Within DFT (LDA), HfNi (P4/nmm) (remark: doubtful: it includes the strain energy of another functional's geometry) is found to have a formation energy per atom of -0.29 eV per atom. When HfNi (Cmcm) is measured, the formation enthalpy is -96.6 kJ/mol (298 K, direct synthesis calorimetry).
Within DFT (r2SCAN), Mg7Se6Te (R3m) is found to have a formation energy per atom of -1.40 eV per atom.